compound & symmetry & system & lab value & theory & calculated smallest direct gap [eV] \\
\hline
wurtzite ZnO & P63mc & - & band gap = 3.35 eV (wurtzite, 300 K, direct) & LDA & 0.787 \\
InGaAlP3 & P3m1 & - & - & r2SCAN & 1.532 \\
rock-salt AgBr & Fm-3m & - & AgBr (phase not stated): smallest direct gap = 4.44 eV (4.2 K, exciton peak plus binding energy, optical absorption) & HSE06@PBE & 3.834 \\
beta-AgI & P63mc & at 4 GPa & AgI (P63mc) at ambient pressure: band gap = 2.8 eV & PBEsol & 1.232 \\